Simulation summary

DFT (PBE) gives scandium bismuth aluminum oxide (Sc2BiAl3O9) (Cmmm, No. 65) (remark: doubtful) an effective mass of electrons of 0.97 m_e.

rev-vdW-DF2 gives Mg4GeSiO8 (P3m1) (+1.6% uniaxial strain along [0001]) an effective mass of electrons of 0.40 m_e.

DFT (PBE) predicts that Mg2STe (P3m1) (-2.4% biaxial strain in the (11-20) plane) has a unit cell dimension a of 4.267 angstrom, a lattice parameter c of 6.850 angstrom, a density of 3.127 g cm⁻³, a mean nearest-neighbour distance of 2.529 angstrom, a shortest Te nearest-neighbour distance of 2.721 angstrom and a longest Te bond length in the first coordination shell of 2.800 angstrom.

DFT (PBEsol) predicts that wurtzite CdS (P6_3mc, No. 186) (under biaxial strain of +2.4% in the (0001) plane) has a lattice strain perpendicular to the (0001) planes of -2.332 %.

DFT (PBEsol) predicts that hafnium zirconium titanium nitride (HfZrTiN3) (P3m1, No. 156) (under biaxial strain of -0.8% in the (0001) plane) has a volume of 10.8 A^3/atom.

As measured, PbO (P4/nmm) has a bulk modulus of 23.1 GPa (powder, high-pressure X-ray diffraction). rev-vdW-DF2 predicts that α-PbO (P4/nmm, No. 129) has a B_0 of 28 GPa.

revPBE gives LuYOsMg (F-43m) a computed E_g of 0.00 eV.

Measurements on unstrained PbSnO3 (Fd-3m) find a band gap of 2.8 eV (powder, UV-vis diffuse reflectance). DFT-LDA predicts that lead tin oxide (PbSnO3) (Amm2, No. 38) (under biaxial strain of +2.25% in the (010) plane) has a computed E_g^dir of 1.653 eV.